First-principles data

r²SCAN predicts that the (001) cesium triiodide surface [#62] (15.1 Å slab) has an E_vac − E_VBM of 6.21 eV.
PBEsol gives the (0001) surface of hexagonal diamond Sn [P63/mmc] (7.6 Å film, hydrogen-capped) an E_vac − E_VBM of 4.58 eV.
HSE06@PBE gives the (010) ordered Si0.5Ge0.5O2 surface [#65] (9.3 Å slab) an E_vac − E_VBM of 8.91 eV.
HSE06 gives the (001) rock-salt calcium telluride surface (9.4 Å slab) an E_vac − E_VBM of 5.10 eV.
PBE gives the (110) rock-salt magnesium selenide surface [#225] (9.7 Å slab) an E_vac − E_VBM of 4.82 eV.
LDA predicts that the (001) ordered Ge0.4Si0.6 surface [#12] (slab thickness 10.6 Å, H-passivated) has an E_vac − E_VBM of 4.64 eV.
PBEsol predicts that the (110) ordered Sc0.6Al0.4N surface [#139] (4.3 Å slab) has an E_vac − E_VBM of 3.55 eV.
LDA gives a freestanding sheet of beta-gallium(II) sulfide (2 ML) an E_vac − E_VBM of 6.15 eV. Experimentally, GaS (P63/mmc) has an ionisation energy of 6.5 eV (ultraviolet photoemission in ultrahigh vacuum).
HSE06 predicts that the (001) scheelite-type rubidium pertechnetate surface (13.1 Å slab) has an E_vac − E_VBM of 8.65 eV.
HSE06@PBE gives a sheet of gamma-GaSe [R3m] (2 layers) an E_vac − E_VBM of 5.85 eV. Experimentally, GaSe (P-6m2) has an ionisation energy of 5.4 eV (ultraviolet photoemission in ultrahigh vacuum).
vdW-DF predicts that a freestanding sheet of MoSSe [#8] (2 ML) (remark: doubtful) has an E_vac − E_VBM of 5.41 eV.
revPBE gives a (100) thin film of ordered GaP0.5As0.5 (~8 Å slab cut parallel to the {11-20} planes of the hexagonal parent structure) an E_vac − E_VBM of 5.30 eV.